{"formula": "Pb₂Pd₃Al", "sg": "R3̄m", "xc": "PET-MAD-S 1.6 (machine-learned potential)", "compression modulus [GPa]": 105}
{"formula": "2H-gallium antimonide", "xc": "DFT (PBEsol)", "compression modulus [GPa]": 50, "experimental value": "GaSb (cubic, F-43m): bulk modulus 55 GPa"}
{"formula": "Au₄CoAgSn₆", "sg": "P3m1", "xc": "PET-OMat-S (machine-learned potential)", "compression modulus [GPa]": 69}
{"formula": "ordered Ga₀.₅Al₀.₅P", "sg": "R3m", "case": "on the lattice of GaAlAs2", "xc": "DFT (PBE)", "compression modulus [GPa]": 43}
{"formula": "CsKMgSe₂", "sg": "P4̄m2", "xc": "r2SCAN meta-GGA", "compression modulus [GPa]": 26}
{"formula": "PbAg₂ZrTe₄", "sg": "Cmm2", "xc": "SevenNet-l3i5 (machine-learned potential)", "compression modulus [GPa]": 12}
{"formula": "rock-salt lanthanum monotelluride", "sg": "Fm3̄m", "xc": "PET-OMAD-S (machine-learned potential)", "compression modulus [GPa]": 78, "experimental value": "bulk modulus 60.6 GPa"}
{"formula": "Co", "sg": "Fm-3m", "xc": "DFT (PBEsol)", "compression modulus [GPa]": 248, "experimental value": "bulk modulus 187 GPa (fcc)"}
{"formula": "CuAuAg6In4", "sg": "Cm", "xc": "PET-OMat-S (machine-learned potential)", "compression modulus [GPa]": 73}
{"formula": "GaGe", "sg": "F4̄3m", "case": "on the lattice of SnGe", "xc": "MACE-MPA-0 (machine-learned potential)", "compression modulus [GPa]": 21}
{"formula": "NbMo₂N₃", "sg": "P6̄m2", "xc": "PET-MAD-S 1.6 (machine-learned potential)", "compression modulus [GPa]": 296}
{"formula": "NiMn₂SnO₆", "sg": "R3", "xc": "MACE-MPA-0 (machine-learned potential)", "remark": "not the ground state", "compression modulus [GPa]": 175}
{"formula": "Zr5CN4", "sg": "R-3m", "xc": "PET-MAD-S 1.6 (machine-learned potential)", "compression modulus [GPa]": 214}
{"formula": "MgO", "sg": "P63mc", "xc": "DFT (PBE)", "compression modulus [GPa]": 114, "experimental value": "MgO (cubic, Fm-3m): bulk modulus 160 GPa"}
{"formula": "HfMoN₂", "sg": "P6̄m2", "xc": "vdW-DF-cx", "compression modulus [GPa]": 307}
{"formula": "ordered AlP₀.₅As₀.₅", "sg": "F4̄3m", "xc": "MACE-MPA-0 (machine-learned potential)", "compression modulus [GPa]": 91}
{"formula": "ordered In₀.₅Al₀.₅N", "sg": "P3m1", "xc": "DFT-LDA", "compression modulus [GPa]": 164}
{"formula": "NaZrS₂", "sg": "R3m", "xc": "DFT-LDA", "compression modulus [GPa]": 72}
{"formula": "SrCaZr₂O₆", "sg": "Cmmm", "xc": "r²SCAN+rVV10", "compression modulus [GPa]": 162}
{"formula": "Al₃As₃N₈", "sg": "Pm", "xc": "SevenNet-l3i5 (machine-learned potential)", "compression modulus [GPa]": 156}
{"formula": "Li2CdPb", "sg": "Fm-3m", "xc": "DFT (PBE)", "compression modulus [GPa]": 33}
{"formula": "Pt₂HgCoO₄", "sg": "P2/m", "xc": "MACE-MPA-0 (machine-learned potential)", "compression modulus [GPa]": 124}
{"formula": "Zn₄SSe₂Te", "sg": "P3m1", "xc": "DFT (PBE)", "compression modulus [GPa]": 54}
{"formula": "ordered Sc₀.₅In₀.₅N", "sg": "P3m1", "xc": "DFT (PBEsol)", "compression modulus [GPa]": 139}
{"formula": "ordered CdS₀.₅Te₀.₅", "sg": "R3m", "xc": "r2SCAN meta-GGA", "compression modulus [GPa]": 43}
{"formula": "SrCaNb₂O₆", "sg": "P4/mmm", "xc": "SevenNet-0 (machine-learned potential)", "compression modulus [GPa]": 179}
{"formula": "rock-salt barium selenide", "sg": "Fm3̄m", "xc": "DFT (PBEsol)", "compression modulus [GPa]": 40, "experimental value": "bulk modulus 43.4 GPa"}
{"formula": "cubic PbTiO3", "sg": "Pm-3m", "case": "on the lattice of BaTiO3", "xc": "PW91", "compression modulus [GPa]": 144, "experimental value": "unstrained PbTiO3 (tetragonal perovskite, P4mm): bulk modulus 85.7 GPa (X-ray diffraction)"}
{"formula": "SrBiO₂Cl", "sg": "Cmcm", "xc": "PET-MAD-S 1.6 (machine-learned potential)", "compression modulus [GPa]": 45}
{"formula": "AuZnAl", "sg": "F4̄3m", "xc": "SevenNet-l3i5 (machine-learned potential)", "compression modulus [GPa]": 85}
{"formula": "strontium hexaboride", "sg": "Pm3̄m", "case": "on the lattice of LaB6", "xc": "DFT (PBE)", "compression modulus [GPa]": 166}
{"formula": "Ga2Al2Sb3As", "sg": "Amm2", "xc": "PET-OMat-S (machine-learned potential)", "compression modulus [GPa]": 50}